crystal  space group  system  theory  remark  V/N [Å³/atom]  observed
rhombohedral ordered Ga<sub>0.5</sub>Al<sub>0.5</sub>N  R-3m, No. 166  -  r2SCAN meta-GGA  -  8.8  -
trigonal Ca<sub>3</sub>As<sub>2</sub>  P-3m1, No. 164  -  PET-MAD-S 1.6 (machine-learned potential)  doubtful: it relaxed to a cell whose proportions differ from the given one's by over 8%  28.5  -
orthorhombic V<sub>5</sub>Zn  Cmmm, No. 65  -  HSE06 hybrid DFT  -  13.2  -
SnGe4Si  P3m1  -  MS2  -  24.2  -
Ba2NiN2  Fmmm  -  HSE06 hybrid DFT  -  21.5  -
InAl3As2Sb2  Cm  -  DFT-LDA  -  26.5  -
orthorhombic YCoRuP<sub>2</sub>  F222, No. 22  -  DFT (PBEsol)  -  14.2  -
tetragonal Zr<sub>8</sub>AgAuGa<sub>2</sub>  P422, No. 89  -  r2SCAN meta-GGA  -  20.8  -
orthorhombic La<sub>2</sub>PtGe  Amm2, No. 38  -  optB88-vdW  -  26.5  -
Li2AlBSe4  I-4  -  AM05  -  20.9  -
MgHg2Zn2S5  I-4m2  -  HSE06 hybrid DFT  -  22.8  -
TiGaTa2C4  P2/m, no. 10  -  rVV10  -  11.1  -
Ba8Si3GeO16  Pm  -  rigid-ion Morse (force field)  -  16.8  -
hexagonal Hf<sub>2</sub>S  P6<sub>3</sub>/mmc, No. 194  +2.4% [11-20] uniaxial strain  optPBE-vdW  -  19.9  -
orthorhombic Ga<sub>3</sub>PSb<sub>2</sub>  Imm2, No. 44  -  DFT (PBEsol)  -  25.4  -
orthorhombic Sr<sub>2</sub>MgSb<sub>2</sub>  Cmc2<sub>1</sub>, No. 36  -1.6% [001] uniaxial strain  r²SCAN+SOC  -  34.0  -
tetragonal Sr<sub>2</sub>CaInO  P4/mmm, No. 123  -  MACE-MPA-0 (machine-learned potential)  -  26.9  -
Pt3Cu  P63/mmc  -  r2SCAN meta-GGA  -  14.5  -
CuSn  P6/mmm  -  r²SCAN+D3(BJ)-ATM  -  18.8  CuSn (P63/mmc): volume 19.33 Å³/atom (diffraction)
trigonal SrNiSeO<sub>6</sub>  P312, No. 149  pressurized to 2 GPa  DFT-LDA  -  11.6  -
tetragonal CsAcF<sub>4</sub>  P4/mmm, No. 123  +1% [001] uniaxial strain  DFT (PBEsol)  -  20.6  -
Cu2AlS3  Cm  -  DFT (PBEsol)  -  17.7  -
tetragonal SrCuH<sub>4</sub>  I4/mcm, No. 140  -  SevenNet-l3i5 (machine-learned potential)  -  12.0  -
tetragonal Nb<sub>2</sub>Ni<sub>4</sub>Al<sub>3</sub>Ge<sub>3</sub>  I4/mmm, No. 139  pressurized to 10 GPa  r2SCAN meta-GGA  -  12.7  -
orthorhombic Fr<sub>4</sub>CuBr<sub>3</sub>  Cmmm, No. 65  -  PET-MAD-S 1.6+D3(BJ) (machine-learned potential)  doubtful: it relaxed to a cell whose proportions differ from the given one's by over 8%  47.6  -
monoclinic ordered Sn<sub>0.5</sub>Ge<sub>0.5</sub>Se<sub>2</sub>  C2, No. 5  -2% [100] uniaxial strain  r2SCAN meta-GGA  -  30.0  -
ZnCu2GeTeSe3  Cm  -  HSE06 hybrid DFT  -  23.4  -
trigonal ordered Sc<sub>0.25</sub>Ga<sub>0.25</sub>Al<sub>0.5</sub>N  P3m1, No. 156  -1.5% [0001] uniaxial strain  MACE-MPA-0 (machine-learned potential)  -  11.8  -
orthorhombic V<sub>2</sub>CuS<sub>4</sub>  Imm2, No. 44  -  HSE06 hybrid DFT  -  17.9  -
rhombohedral Au<sub>2</sub>SnBr<sub>6</sub>  R-3, No. 148  pressurized to 4 GPa  SevenNet-0+D3(BJ) (machine-learned potential)  -  24.7  -
tetragonal ordered In<sub>0.6</sub>Al<sub>0.4</sub>P  I-4m2, No. 119  -  DFT (PBEsol)  -  23.3  -
AsN2F5  Immm  -  r²SCAN+D3(BJ)  -  15.6  -